DFT results

monoclinic Al₂Se₂S (Cm) / GW (G₀W₀@r2SCAN) / calculated smallest direct gap: 3.724 eV
orthorhombic GaAl₃N₃P (Amm2), ε_[010] = -0.5%, uniaxial / HSE06 / calculated smallest direct gap: 0.404 eV
tetragonal Pb₄ZnS₃Se₂ (I4mm) / LDA / calculated smallest direct gap: 0.844 eV
rhombohedral MgPb₂Sn₂S₅ (R3m) / HSE06 (remark: doubtful) / calculated smallest direct gap: 0.579 eV
tetragonal GeS₂ (germanium disulfide) (I4̄2d), ε_[110] = -2.4%, uniaxial / PBEsol / calculated smallest direct gap: 2.548 eV
Ga2Se3 (Imm2), on the lattice of Ga2S3 / HSE06 / calculated smallest direct gap: 1.940 eV [measured: unstrained Ga2Se3 (α, sphalerite, F-43m): smallest direct gap = 2.1 eV]
Mg2AuAlTe4 (I-42m) / DD-PBE0 / calculated smallest direct gap: 2.011 eV
monoclinic MgGeO₃ (magnesium metagermanate) (P2₁/m), biaxial ε_∥ = +1.2%, (001) plane / r2SCAN+D3(BJ) / calculated smallest direct gap: 3.973 eV [measured: unstrained MgGeO3 (Pbca): optical gap = 5.68 eV (polycrystal, 295 K, diffuse reflectance)]
monoclinic SrC₂ (strontium carbide) (C2/m) / PBEsol / calculated smallest direct gap: 2.479 eV
rhombohedral ZnHfO₃ (R3c), ε = +1.5% along [11̄00], all other strain components zero / HISS / calculated smallest direct gap: 6.233 eV
MgBe2N2 (P-3m1) / HSE06 / calculated smallest direct gap: 6.637 eV
orthorhombic Sn₂GeSiO₈ (Imm2) / PBE0 / calculated smallest direct gap: 4.302 eV
MgPb2Sn2Se5 (R3m) / r2SCAN / calculated smallest direct gap: 0.287 eV
orthorhombic PbSnSeS (Pmm2), biaxial ε_∥ = +3%, (100) plane / HSE06 / calculated smallest direct gap: 0.195 eV
cubic Sr₃PBr₃ (Pm3̄m), in the unit cell of Ca₃PBr₃ / SCAN+rVV10 / calculated smallest direct gap: 1.346 eV
W4Se5Te3 (P3m1), +3% uniaxial strain along [1-100], other dimensions held / rVV10 / calculated smallest direct gap: 0.340 eV
rhombohedral AgBiSTe (R3m) / LDA (VWN) / calculated smallest direct gap: 1.117 eV
rhombohedral In₂Ga₂AlN₅ (R3m) / PBE0 / calculated smallest direct gap: 2.261 eV
monoclinic CsKPdO₂ (C2/m), in the unit cell of KRbPdO₂ / HSE06 / calculated smallest direct gap: 3.336 eV
Mg2GaBiO6 (R3) / GW (G₀W₀@HSE06) / calculated smallest direct gap: 3.590 eV
weberite-type La₃TaO₇, ε_[100] = -0.5%, uniaxial / PBEsol / calculated smallest direct gap: 3.583 eV [measured: unstrained La3TaO7 (orthorhombic weberite, Cmcm): band gap = 4.6 eV]
calcite calcium carbonate (R3̄c), at 8 GPa / PBEsol / calculated smallest direct gap: 5.188 eV
tetragonal HfGeO₄ (hafnium germanate) (I4̄m2) / PBEsol / calculated smallest direct gap: 3.410 eV
tetragonal Lu₂GeMoO₈ (I4̄) / WC / calculated smallest direct gap: 2.582 eV
orthorhombic Fr₂CdTe₂ (Ibam), in the unit cell of Fr₂ZnTe₂ / PBEsol / calculated smallest direct gap: 1.867 eV
wolframite-type gallium tantalate, biaxial ε_∥ = +1.2%, (001) plane / GW (G₀W₀@HSE06) / calculated smallest direct gap: 6.006 eV
rhombohedral Sn₃PO₄F₃ (R3) / DSH / calculated smallest direct gap: 5.929 eV [measured: band gap = 4.31 eV (powder, 295 K, diffuse reflectance)]
orthorhombic Al₃PAsSb (C222), ε = -3% along [010], all other strain components zero / evGW0@r2SCAN / calculated smallest direct gap: 1.766 eV
LaTiTaO6 (P-31c), +1% biaxial strain in the (0001) plane / HSE06 / calculated smallest direct gap: 5.235 eV
cubic Ba₂ZrGeO₆ (Fm3̄m) / WC / calculated smallest direct gap: 3.863 eV
orthorhombic SnSSe (Pmn2₁) / RS-DDH / calculated smallest direct gap: 1.683 eV
K2Li2HfTe4 (C222) / optB88-vdW / calculated smallest direct gap: 1.615 eV